Calculated properties

With GGA-PBEsol, we obtain for β-Si3N4 in P63/m (+1.2% uniaxial strain along [1-100]) an avg. transverse strain ε_T of -0.328 %.

Calculations on Ge2Bi2Te5 in Cm with vdW-DF yield a formation enthalpy of -0.14 eV/atom. As measured, Ge2Bi2Te5 (P-3m1) has a formation enthalpy of -210 kJ/mol (powder, 298 K, EMF of concentration cells).

With HSE, we obtain for a two-dimensional structure of BiSbSe3 (remark: doubtful) a conduction band minimum below the vacuum level of 4.78 eV.

With rev-vdW-DF2, we obtain for ordered W0.5Mo0.5O3 in Pmn21 (ε_biax = +2% in the (010) plane) a mean atomic volume of 12.9 A^3/atom.

Calculations on wurtzite aluminum arsenide with PET-MAD-S 1.6 (machine-learned potential) yield a stiffness matrix element C44 of 31.80 GPa, a Hill-averaged Poisson ratio of 0.259, an empirically predicted hardness H_V of 6.002 GPa, an aggregate compressional wave velocity V_P of 5.758 km s⁻¹, an isotropic aggregate V_S of 3.284 km s⁻¹ and a Debye temperature derived from elastic moduli of 382.3 K. When AlAs (F-43m) is measured, the Knoop hardness is 490 kgf/mm², the longitudinal speed of sound is 5.7 km/s (approximate, derived from GaAs/AlAs superlattice line frequencies with elastic model, along growth axis, Raman folded acoustic phonons) and the Debye temperature is 416 K (single crystal). When AlAs (zincblende, F-43m) is measured, the Poisson's ratio is 0.3.

Calculations on CsSrCl3 in P1 with GGA-PBE (remark: doubtful) yield a directional harmonic mean hole mass ⟨1/m_h*⟩⁻¹ of 2.240 m₀.

Calculations on InCoAgPd3 in P3m1 with LDA yield a net magnetic moment μ of 0.32 Bohr magnetons per atom.

With LDA, we obtain for Sn4Ag3 in I4/mmm an electronic DOS in a window of about ±0.2 eV centered on the Fermi energy of 0.395 states/eV per atom.

Calculations on CuCaSe2 in P4/mmm with GGA-PBEsol (remark: without LO-TO splitting) yield a highest phonon wavenumber at q = 0 (without LO–TO splitting) of 249 cm^-1.

With GGA-PBE, we obtain for Y2Tl2S3O in Pm a directional harmonic mean hole mass ⟨1/m_h*⟩⁻¹ of 0.444 m₀.

Calculations on Zr4Hf3N7 in C2/m (+3% biaxial strain in the (001) plane) with r²SCAN yield an electronic DOS in a window of about ±0.4 eV centered on the Fermi energy of 0.294 states/eV per atom, an energy relative to the unstrained structure of 31.71 meV per atom and a mean in-plane stress σ_∥ (positive = tensile) of 14.05 GPa.

Calculations on Ga4AsP3 in P-43m (-1.2% uniaxial strain along [110]) with PET-MAD-S 1.6 (machine-learned potential) yield a mean atomic volume of 20.7 A^3/atom.